Simulation summary

crystal & space group & system & functional & remark & result & experimental value \\
\hline
GeBiSbTe4 & - & sheet & WC & doubtful & ionisation energy 5.25 eV & - \\
Ca3Ag3As2P & No. 143 & - & PET-OMat-S+D3(BJ) (machine-learned potential) & - & Voigt–Reuss–Hill shear modulus 43.74 GPa; Young's modulus (Voigt–Reuss–Hill average) 108.7 GPa; max. Γ phonon freq. (computed cell) 258.9 1/cm; ΔE vs. P-62m order -2.088 meV/atom & - \\
IrCu2 & No. 164 & -1.5% biaxial strain in the (0001) plane & PBEsol & doubtful & avg. Fermi velocity vF 4.819 10⁵ m/s; average of the two in-plane principal stresses (tension taken as positive) -8.206 GPa & - \\
PdCoSn2 & Pnnm & - & MACE-MPA-0 (machine-learned potential) & - & Voigt–Reuss–Hill shear modulus 31.77 GPa; Young's modulus (Voigt–Reuss–Hill average) 86.34 GPa & - \\
PdNi3 & No. 166 & spins ferromagnetic & LAK & - & magnetic moment 0.71 μB/atom & Ni0.75Pd0.25 (alloy, Fm-3m): saturation moment per atom = 0.59 μB \\
Al3PAs2 & Cmc21 & +3% uniaxial strain along [010] & RPBE & - & hole effective mass (harmonic mean over directions) 0.355 m_0 & - \\
K3NbO8 & No. 121 & +3.6% biaxial strain in the (100) plane & revTPSS & - & theoretical minimum vertical band gap 3.132 eV & - \\
STO (SrTiO3) & No. 221 & on the lattice of SrZrO3 & PET-MAD-S 1.6 (machine-learned potential) & without LO-TO splitting & maximum zone-center phonon frequency (no LO-TO splitting) 422 1/cm & unstrained SrTiO3 (cubic perovskite, Pm-3m): highest zone-centre phonon = 546.1 cm⁻¹ (single crystal, 300 K, FTIR reflectivity) \\
HfRe2 & No. 194 & - & LDA (VWN) & - & density of states within about 0.4 eV of the Fermi energy 0.871 states/eV per atom & - \\
HfZrSn2Se8 & - & atomically thin sheet, on the lattice of HfZrSn2S8 & WC & - & hole effective mass (harmonic mean over directions) 0.239 m_0 & - \\
InAlPSb & R3m & - & revPBE+D3(BJ) & - & density of states within about 0.2 eV of the Fermi energy 0.383 states/eV per atom & - \\
Co2PtCu & No. 8 & - & MACE-MPA-0 (machine-learned potential) & - & K0 192 GPa & - \\